DFT results

Calculations on CuRuO4 in Pnc2, #30 with DFT (r2SCAN) yield a shear modulus of 83 GPa and a Young's modulus of 217 GPa.

With PBEsol+DMFT at 600 K, paramagnetic, we obtain for CdVO3 in Pnma a largest instantaneous local moment along one axis by DMFT of 1.58 μB, a paramagnet's largest lasting local moment along one axis by DMFT of 1.00 μB and a gap of the paramagnet by DMFT of 0.9 eV.

Calculations on BiMn2SbO6 in Pnma, #62 with r2SCAN+U yield a net magnetic moment of 0.0 μB per atom.

With DFT (r2SCAN), we obtain for ZnBeO2 in Pmc21, #26 a volume of 9 Å³ per atom.

With DFT (r2SCAN), we obtain for Ti2V2C3 in C2/m, #12 a shear modulus of 157 GPa and a Young's modulus of 378 GPa.

Calculations on PdAg2 in P-3m1 with DFT (r2SCAN) yield a density of 10.91 g/cm³, an energy above competing phases of 17 meV/atom, a cohesive energy of 3.34 eV/atom and a states at Fermi level of 0.35 per eV per atom.

Calculations on MnRh3 in Pm-3m with DFT (r2SCAN) yield a volume of 14 Å³ per atom.

With diffusion Monte Carlo on cohesion (with LDA's fixed nodes, against r2SCAN+rVV10), we obtain for Ca4Se3Cl2 in C2/m, #12 a correction by diffusion Monte Carlo to the cohesive energy of -0.17 eV per atom.

With DFT (r2SCAN), we obtain for Ba6ZrO8 in Fm-3m, #225 a volume of 21 Å³ per atom.

With r2SCAN+rVV10, we obtain for paratellurite (tellurium(IV) oxide) a formation energy of -1.1 eV per atom. Experiment gives it a formation enthalpy of -322.6 kJ/mol (298 K).

Calculations on omega-phase zirconium with DFT (r2SCAN) yield a density of 6.55 g/cm³, an energy above competing phases of 0 meV/atom, a cohesive energy of 5.69 eV/atom and a states at Fermi level of 0.87 per eV per atom. Experimentally, Zr (P6/mmm) has a density of 6.59 g/cm³ (ω). Experimentally, Zr (P63/mmc) has a cohesive energy of 6.14 eV per atom (heat of sublimation).

Calculations on Ga4GeO7 in Pmn21, #31 with DFT (r2SCAN) yield a bulk modulus of 48 GPa.

With r2SCAN+rVV10, we obtain for ScInTe3 in R3m, #160 a density of 5.46 g/cm³, an energy above competing phases of 12 meV/atom and a cohesive energy of 3.79 eV/atom.

Calculations on GaSiO3 in P-31m, #162 with hybrid DFT (HSE06) yield a computed band gap of 5.4 eV.

With DFT (r2SCAN), we obtain for Sc2TeS2 in Immm, #71 a computed band gap of 1.1 eV.

With DFT (r2SCAN), we obtain for RbZn4As3 in P4/mmm, #123 a formation energy of -0.4 eV per atom.

Calculations on BaFe2O4 in Cmc21 with hybrid DFT (HSE06) yield a net magnetic moment of 0.0 μB per atom.

Calculations on K2V3Te6 in C2/m with r2SCAN+rVV10 yield a volume of 30 Å³ per atom.

With DFT (r2SCAN), we obtain for the (321) surface of Ta3Sn in Pm-3n a surface energy of 2.2 J/m².

With DFT (r2SCAN), we obtain for MgVO3 in Cmcm a computed band gap of 1.8 eV.

With DFT (r2SCAN), we obtain for the (111) surface of V8MoTc2 in C2/m a surface energy of 3.2 J/m².

With hybrid DFT (HSE06), we obtain for Mg2Sn2AsP3 in C2, #5 a computed band gap of 1.9 eV.

Calculations on Sr2SF2 in P-3m1, #164 with DFT (r2SCAN) yield a bulk modulus of 62 GPa.

With hybrid DFT (HSE06), we obtain for WSeS in P-6m2 a computed band gap of 1.2 eV. As measured, WSeS (P3m1) has an optical gap of 1.89 eV (film, 1 layer, 4 K, reflectance contrast and photoluminescence).

With DFT (r2SCAN), we obtain for Ba2Ru2O7 in Ima2 a volume of 14 Å³ per atom.

With GW (G₀W₀@HSE06), we obtain for ZB indium(III) phosphide a computed band gap of 1.5 eV. Measurements on it find a band gap of 1.3 eV (300 K).

With derived from G₀W₀@HSE06, we obtain for CaGa2SnN4 in I-42m, #121 a widening of HSE06's gap by G0W0 of 0.40 eV.

Calculations on inverse perovskite Ca3TlN with DFT (r2SCAN) yield a bulk modulus of 53 GPa.

With DFT (r2SCAN), we obtain for Cu3Ga3SiSe8 in P-4, #81 a mass that the first step gives off as Se of 14.9 %.

With HSE06+D3, we obtain for Cd4TeSe3 in P-43m, #215 a computed band gap of 1.5 eV.

With DFT (r2SCAN), we obtain for the Hf2TcZn (331) surface in Fm-3m, #225 a surface energy of 2.1 J/m².

Calculations on Fe5CoGa2 in P-4m2 (double counting: fixed, bands: r2scan, kelvin: 600) with r2SCAN+DMFT at 600 K with a fixed double counting, paramagnetic yield a paramagnet's gap by DMFT of 0.0 eV, a paramagnet's largest lasting local moment along one axis by DMFT of 2.30 μB and a largest instantaneous local moment along one axis by DMFT of 2.61 μB.